Formula & Symmetry & Functional & Volume [Å³/atom] & measured \\
\hline
ScInO$_3$ & R3c & LDA & 11.9 & - \\
fluorite-type tin(IV) oxide & - & LDA & 11.0 & SnO2 (P42/mnm): volume = 11.91 Å³/atom (diffraction) \\